Computed values

Within PBEsol, ordered In<sub>4</sub>BiAs<sub>0.5</sub>P<sub>1.5</sub> (Pm) is found to have a volume of 24.5 Å³ per atom. Hf1 Nb1 Se3 Te1 (P3m1) was studied in vdW-DF2, where its volume equals 28.2 Å³ per atom. Within PBEsol, Cd2 Hg1 Sn2 Te5 (P-1) is found to have a volume of 28.4 Å³ per atom. Mo1 Nb2 Ti1 (P4/mmm) was studied in LDA, where its volume equals 16.1 Å³ per atom. Within r2SCAN, Ga1 Mg1 Ni2 (Fm-3m) is found to have a volume of 12.5 Å³ per atom. Within r2SCAN, N3 O1 Sc2 Ta1 (Immm) is found to have a volume of 12.6 Å³ per atom. alpha2-Ti<sub>3</sub>Al ((10-10) biaxial strain, ε = +1.2%) was studied in PBEsol, where its volume equals 16.4 Å³ per atom. Measurements on unstrained Ti3Al (P63/mmc) find a volume of 16.72 Å³/atom (300 K, diffraction). Within PBEsol, IrCu (I41/amd) is found to have a volume of 12.8 Å³ per atom. Cu1 La1 S3 Sr1 (Cmcm) (uniaxial strain ∥ [010]: -0.8%) was studied in PBEsol, where its volume equals 22.8 Å³ per atom. Within r2SCAN, ordered Cs<sub>1.5</sub>Rb<sub>0.5</sub>IrClBr<sub>5</sub> (Pmm2) (external pressure of 4 GPa) is found to have a volume of 27.8 Å³ per atom. Within r2SCAN, CoPd5 (Cmmm) (at 5 GPa) is found to have a volume of 14.1 Å³ per atom. Ni1 Si3 Zr1 (Cmmm) was studied in r2SCAN, where its volume equals 14.9 Å³ per atom. Within PET-OMAD-S (machine-learned potential), Pt1 S1 (P4<sub>2</sub>/m) ((100) biaxial strain, ε = -2%) is found to have a volume of 16.6 Å³ per atom. When unstrained Pt1 S1 (P42/mmc) is measured, the volume is 18.36 Å³/atom (diffraction). Within r2SCAN, Ge1 Ni7 (Pmm2) (remark: doubtful) is found to have a volume of 10.8 Å³ per atom. Au3 V2 (I4/mmm) was studied in r2SCAN-L, where its volume equals 16.0 Å³ per atom. Within MACE-MPA-0 (machine-learned potential), Tl2Ag2SeS (Pmma) is found to have a volume of 25.5 Å³ per atom. Within r2SCAN, Cu2 Pb1 Rh1 Sc4 (R-3m) is found to have a volume of 18.8 Å³ per atom. ZrTiSe3Te (Cm) was studied in rev-vdW-DF2, where its volume equals 24.7 Å³ per atom. Within MACE-MPA-0 (machine-learned potential), Al1 Cd2 Mg1 Sc8 Zn4 (P2/m) is found to have a volume of 20.2 Å³ per atom. Pt2 Ta1 (Fd-3m) was studied in PBEsol, where its volume equals 16.1 Å³ per atom. As measured, Pt2 Ta1 (Cmcm) has a volume of 15.90 Å³/atom (diffraction). Li1 Mg2 Ni1 (Fm-3m) was studied in HSE06, where its volume equals 15.8 Å³ per atom. Ag2 Ga2 S5 Zn1 (Cm) ((001) biaxial strain, ε = -1.5%) was studied in PBEsol, where its volume equals 20.3 Å³ per atom. Within PET-OMAD-S (machine-learned potential), Cu1 Pt7 (Fm-3m) (uniaxial strain ∥ [111]: -2%) is found to have a volume of 14.5 Å³ per atom. In the lab, unstrained Cu1 Pt7 (Fm-3m) shows a volume of 14.77 Å³/atom (diffraction). Co5 Mo1 Ti6 (Immm) was studied in PBEsol, where its volume equals 13.0 Å³ per atom.